Simulation summary

At the r2SCAN level, Ag2SnBi (P3m1) shows a volume of 24.5 Å³ per atom.

According to r2SCAN, ZnGeF6 (P-31c) has a volume of 11.5 Å³ per atom.

According to PBEsol, Ti₄Sn₃SrO₁₂ (Amm2) (at a pressure of 8 GPa) has a volume of 11.6 Å³ per atom.

At the r2SCAN level, Ti₃Y₅N₈ (R3̄m) (+0.8% uniaxial deformation along [11̄00]) shows a volume of 12.5 Å³ per atom.

At the rVV10 level, C12H8AuN5O3 (C2) shows a volume of 11.3 Å³ per atom.

At the EAM (force field) level, AlCuTi₄ (P4/mmm) shows a volume of 16.7 Å³ per atom.

According to r2SCAN, ZrCo₂Si₂ (I4/mmm) has a volume of 13.3 Å³ per atom.

At the rev-vdW-DF2 level, α-cristobalite germanium dioxide (P4₁2₁2) shows a volume of 14.4 Å³ per atom. Measurements on GeO2 (P42/mnm) find a volume of 9.26 Å³/atom (diffraction).

At the r2SCAN level, ordered NaMg₀.₅Hg₀.₅F₃ (R3) shows a volume of 13.4 Å³ per atom.

At the MACE-MPA-0 (machine-learned potential) level, Al₆Ni₂Co₃Rh (I4/mmm) shows a volume of 12.1 Å³ per atom.

At the PET-OMAD-S (machine-learned potential) level, SnNb₄C₃ (P6₃/mmc) shows a volume of 13.3 Å³ per atom.

At the PET-OMat-S (machine-learned potential) level, Zn₃Be₃S₄Te₂ (P3m1) (-1.5% (0001) biaxial strain) shows a volume of 19.6 Å³ per atom.

At the r2SCAN level, ZrHf₂O (Cc) (+1% (001) biaxial strain) shows a volume of 17.7 Å³ per atom.

According to r2SCAN, Sc₂AsPO₆ (R3m) has a volume of 14.5 Å³ per atom.

According to PBEsol, Al₂La₂SrGe₄ (P1) (chemically ordered, P1) has a volume of 22.9 Å³ per atom.

According to SevenNet-l3i5 (machine-learned potential), Al₈Fe₄La (I4/mmm) (-2.25% (001) biaxial strain) has a volume of 14.7 Å³ per atom.